First-principles data

| crystal | space group | case | theory | remark | result | experiment |
|---|---|---|---|---|---|---|
| MgSn<sub>3</sub>Br<sub>8</sub> | No. 166 | - | HSE06 hybrid DFT | - | theoretical band gap 2.81 eV | - |
| ZrNi<sub>4</sub>Sb | No. 216 | - | r2SCAN meta-GGA | - | density 9.12 g/cm³; cohesive energy 4.80 eV/atom; states at Fermi level 0.18 per eV per atom | - |
| RbAgO2 | Pmmm | - | r2SCAN meta-GGA | - | density 5.40 g/cm³; energy above competing phases 17 meV/atom; cohesive energy 3.07 eV/atom | - |
| Cs<sub>2</sub>AgAuCl<sub>6</sub> | No. 20 | - | r2SCAN+rVV10 | - | energy of formation -1.26 eV per atom | - |
| LiV<sub>2</sub>O<sub>5</sub> | No. 129 | - | r2SCAN+U | - | volume 13.3 Å³ per atom | LiV2O5 (Cmcm): volume = 12.53 Å³/atom (diffraction) |
| Zn<sub>3</sub>ScN<sub>3</sub> | No. 194 | - | HSE06 hybrid DFT | - | theoretical least direct gap 1.86 eV; density 5.87 g/cm³; energy above competing phases 44 meV/atom | - |
| Y(OH)<sub>3</sub>·H<sub>2</sub>O | No. 7 | - | r2SCAN+rVV10 | - | energy of formation -1.79 eV per atom | - |
| BeB12C2 | R-3m | - | r2SCAN meta-GGA | - | volume 7.4 Å³ per atom | - |
| Bi<sub>2</sub>O<sub>3</sub> | No. 36 | - | optB86b-vdW | - | energy of formation -1.19 eV per atom | Bi2O3 (P21/c): formation enthalpy = -137.1 kcal/mol (291 K) |
| YNi<sub>3</sub>Be<sub>2</sub> | No. 191 | - | r2SCAN meta-GGA | - | net moment 0.00 μB per atom | - |
| Cs<sub>2</sub>NaInCl<sub>6</sub> | No. 225 | - | r2SCAN meta-GGA | - | density 3.46 g/cm³; energy above competing phases -18 meV/atom; cohesive energy 3.24 eV/atom | - |
| TiMn2 | R-3m | double counting: fixed, kelvin: 600 | PBEsol+DMFT at 600 K with a fixed double counting, paramagnetic | - | paramagnet's gap by DMFT 0.0 eV; mass enhancement by DMFT 1.9; electronic heat capacity coefficient γ by DMFT, per formula unit 28.2 mJ/(mol K²); paramagnet's largest lasting local moment along one axis by DMFT 1.0 μB; largest instantaneous local moment along one axis by DMFT 2.29 μB | - |
| Li<sub>2</sub>PtGa | No. 216 | - | r2SCAN meta-GGA | - | density 8.51 g/cm³; cohesive energy 3.61 eV/atom; states at Fermi level 0.33 per eV per atom | - |
| K<sub>2</sub>PdC<sub>4</sub> | No. 164 | - | r2SCAN meta-GGA | - | volume 24.8 Å³ per atom | - |
| CdSi2As2 | P1 | - | HSE06 hybrid DFT | - | theoretical least direct gap 1.63 eV | - |
| Mn<sub>2</sub>AsF | No. 123 | - | r2SCAN meta-GGA | - | spin polarisation of a current along its best direction 6 %; largest altermagnetic splitting 3.11 eV; mean altermagnetic splitting 0.753 eV; lead of the best altermagnetic order over the best other 38.2 meV per magnetic atom | - |
| K3Mn2OsH9 | P63/mmc | - | r2SCAN+rVV10 | - | energy of formation -0.15 eV per atom | - |
| NaTi2VO6 | P21/m | - | a learned potential, on a structure that the potential relaxed and DFT didn't | - | volume by a learned potential, on a structure that it relaxed and DFT didn't 12.70 Å³ per atom; formation energy by a learned potential, on a structure that it relaxed and DFT didn't -2.903 eV per atom; energy above rivals by a learned potential, on a structure that it relaxed and DFT didn't 23 meV per atom | - |
| Cs<sub>2</sub>MgCdH<sub>6</sub> | No. 225 | - | PBE0 | - | theoretical least direct gap 2.42 eV; density 4.34 g/cm³ | - |
| Cu<sub>3</sub>Co<sub>3</sub>O<sub>8</sub> | No. 115 | - | r2SCAN meta-GGA | - | net moment 0.00 μB per atom | - |
| BaHg<sub>2</sub>Pb<sub>2</sub> | No. 139 | - | r2SCAN meta-GGA | - | energy of formation -0.39 eV per atom | - |
| LiLuS<sub>2</sub> | No. 166 | - | HSE06, on r2SCAN+rVV10's cells | - | change in the HSE06 band gap for 1% of stretch in the plane 14 meV | - |
| ZrW<sub>3</sub>C<sub>4</sub> | No. 194 | - | DFT (PBE) | - | energy of formation -0.27 eV per atom | - |
| SbAs2 | P-3m1 | - | r2SCAN meta-GGA | metallic, and in good metals electrons carry most of the heat | Debye mean of the sound speeds 1.86 km/s; highest sound speed in any direction 4.58 km/s; lowest sound speed in any direction 1.12 km/s; acoustic impedance of a polycrystal 18.7 MRayl; least lattice thermal conductivity at 300 K by Cahill's model 0.43 W/(m K) | - |
| Y<sub>2</sub>SnI<sub>2</sub> | No. 164 | spin polarisation off | r2SCAN meta-GGA | - | energy of formation -1.32 eV per atom | - |
| Eu2Pd6P3 | P-62m | - | r2SCAN+rVV10 | - | shear modulus 49 GPa; Young's modulus 130 GPa | - |
| Cd3AlSbTe3 | R3m | - | r2SCAN+D3 | - | volume 33.0 Å³ per atom | - |
| NbH | No. 66 | - | r2SCAN meta-GGA | - | volume 10.4 Å³ per atom | - |
| Li<sub>2</sub>Si<sub>5</sub>B<sub>50</sub>O<sub>18</sub> | No. 1 | - | r2SCAN+rVV10 | - | net moment 0.00 μB per atom | - |
| NdRhPdP2 | P4/nmm | - | r2SCAN meta-GGA | - | energy of formation -1.17 eV per atom | - |
| Ti<sub>2</sub>Pd<sub>4</sub>Ge<sub>3</sub> | No. 38 | - | DFT (PBE) | - | energy of formation -0.57 eV per atom | - |
| Cs5S2Cl | I4/mcm | - | r2SCAN+rVV10 | - | energy of formation -1.50 eV per atom | - |